rubidium gold sulfide RbAu₃S₂ [#164], temperature: 300
functional: Boltzmann equation in r2SCAN
mean relative phonon linewidth at 300 K (BTE, r2SCAN): 9.35 %

strontium lead niobium oxide Sr₂PbNbO₆ [#14], wavelength: 633, thickness: 10
functional: r2SCAN, for the best-conducting or the mean polarisation
lowest plasmon energy (best-conducting or mean polarization): 1.04 eV
interband onset energy (interband ε₂ = 1, best-conducting or average polarisation): 2.20 eV

ilmenite-type potassium metaantimonate
functional: r2SCAN+rVV10
mean atomic volume: 15.2 A^3/atom
lab value: volume = 15.11 Å³/atom (diffraction)

CoZn₃ intermetallic [#194]
functional: r²SCAN
E_form: -0.01 eV/atom

double perovskite Ba₂ErRuO₆
functional: r²SCAN
mean atomic volume: 14.4 A^3/atom

WMoSe2S2 [Pm], temperature: 300
functional: Boltzmann equation in r2SCAN+rVV10
κ_l,avg (300 K, phonon BTE, r2SCAN): 41.21 W m-1 K-1
lattice thermal conductivity along the least conductive direction at 300 K (dispersion-corrected r2SCAN): 2.97 W m-1 K-1
ratio of κ_L in the most conductive direction to that in the least conductive at 300 K (Boltzmann transport, r²SCAN): 23.26
mean phonon Γ/ω (r2SCAN+vdW, 300 K): 0.2 %
fraction of the phonon thermal conductivity carried by interband tunneling at 300 K (r2SCAN BTE): 0.00 %

titanium pyrophosphate(121̄) slab [#14]
functional: r2SCAN+rVV10
valence band maximum below the vacuum level: 9.08 eV

rhodium hydride RhH₃ [#12]
functional: r2SCAN+rVV10
E_form: 0.03 eV/atom